Computed values

c-BP was studied in r2SCAN (remark: without LO-TO splitting), where its ω_max(Γ) equals 818 cm-1. Experimentally, BP (F-43m) has a highest zone-centre phonon of 794 cm⁻¹ (zinc blende, 300 K, Raman scattering). Within PBE, PtNiSi [F-43m] (under an applied pressure of 15 GPa) (remark: without LO-TO splitting) is found to have an ω_max(Γ) of 306 cm-1. CdHgSe2 [P-4m2] was studied in PBEsol (remark: without LO-TO splitting), where its ω_max(Γ) equals 181 cm-1. defect chalcopyrite ZnIn2Se4 was studied in r2SCAN (remark: without LO-TO splitting), where its ω_max(Γ) equals 215 cm-1. Within PET-MAD-S 1.6 (machine-learned potential), Cs2SnBrI5 [I4mm] (remark: without LO-TO splitting) is found to have an ω_max(Γ) of 183 cm-1. Within r2SCAN+D3(BJ)-ATM, NbWS4 [P-6m2] (+4.5% biaxial strain in the (0001) plane) (remark: without LO-TO splitting) is found to have an ω_max(Γ) of 413 cm-1. Mg2Hg2Se3Te [Pm] was studied in MACE-MPA-0 (machine-learned potential) (remark: without LO-TO splitting), where its ω_max(Γ) equals 237 cm-1. Within SevenNet-0 (machine-learned potential), MgZnSn2O6 [R3] (remark: without LO-TO splitting) is found to have an ω_max(Γ) of 585 cm-1.